Computed values

Q: What does r2SCAN give for Heusler AlTiCu2?
A: The compression modulus is 150 GPa.

Q: What does r2SCAN+U give for Cr4O11As2 (space group No. 2)?
A: The cell volume per atom is 10.7 Å³ per atom.

Task: estimate the r2SCAN result for RhRb2Cs (space group No. 225).
Answer: mass density 4.51 g/cm3, decomposition energy (negative if stable) 623 meV atom⁻¹ and cohesive energy 1.28 eV/atom

Task: estimate the r2SCAN result for L12 lanthanum tristannide (space group No. 221).
Answer: shear modulus of elasticity 24 GPa and Young's modulus 64 GPa
In the lab, it shows a Young's modulus of 64 GPa (nanoindentation).

Q: What does r2SCAN give for CaZrAsN (space group P4/nmm)?
A: The cell volume per atom is 19.1 Å³ per atom.

Task: estimate the r2SCAN+rVV10 result for RbCsSe (space group No. 62).
Answer: shear modulus of elasticity 7 GPa and Young's modulus 19 GPa

Q: What does r2SCAN+rVV10 give for La2PoTe (space group No. 166)?
A: The cell volume per atom is 35.0 Å³ per atom.

Task: estimate the r2SCAN+rVV10 result for TlKTe2 (space group No. 140).
Answer: mass density 6.04 g/cm3 and cohesive energy 2.73 eV/atom

Task: estimate the r2SCAN result for Ba2AsI (space group R-3m).
Answer: electronic contribution to the dielectric constant from r2SCAN 5.51

Q: What does r2SCAN+U+rVV10 give for Ti2LiCl6 (space group No. 146) (remark: the magnetic order is undecided)?
A: The site magnetic moment (max.) is 1.27 Bohr magnetons, the magnetisation μ0M is 0.00 T and the lowest energy among non-FM spin configurations, referenced to FM is -0.5 meV per magnetic atom.

Task: estimate the r2SCAN+U result for VCoF8 (space group No. 15).
Answer: site magnetic moment (max.) 3.11 Bohr magnetons, magnetisation μ0M 0.00 T and lowest energy among non-FM spin configurations, referenced to FM -106 meV per magnetic atom

Q: What does r2SCAN give for MoGaSr2O6 (space group No. 148)?
A: The cell volume per atom is 12.1 Å³ per atom.

Q: What does DD-r2SCANH with spin-orbit coupling give for SrLuCuTe3 (space group Cmcm)?
A: The DD-r²SCANH Eg(min. direct) − Eg(fundamental) is 0.30 eV.

Q: What does r2SCAN give for Pt3BiSe5 (space group No. 146)?
A: The cell volume per atom is 22.2 Å³ per atom.

Task: estimate the PBE result for pyrochroite (manganese dihydroxide).
Answer: cell volume per atom 9.4 Å³ per atom
Measurements on Mn(OH)2 (P-3m1) find a volume of 8.20 Å³/atom (300 K, diffraction).

Task: estimate the r2SCAN result for RuLu (space group No. 221).
Answer: shear modulus of elasticity 57 GPa and Young's modulus 149 GPa